Calculations on simple cubic Sb with RPBE yield a volume of 31 Å³/atom. In the lab, Sb (Pm-3m) shows a volume of 31.55 Å³/atom (diffraction).

With rev-vdW-DF2, we obtain for W3Ti4MoSi8 [Pm] (+1.6% biaxial strain in the (010) plane, other dimensions held) a density of states within about 0.4 eV of the Fermi level of 0.669 states/eV per atom.

Calculations on CaV2O6 [C2/m] (+0.5% uniaxial strain along [001]) with DFT-PBEsol yield a volume of 15 Å³/atom.

Calculations on KTiOS [Pmm2] with DFT-PBE yield a density of states within about 0.2 eV of the Fermi level of 0.481 states/eV per atom, a mean Fermi velocity of 1.794 10⁵ m/s, a spin polarisation near the Fermi level of 93.36 % and a largest spin moment on one atom of 0.710 μB.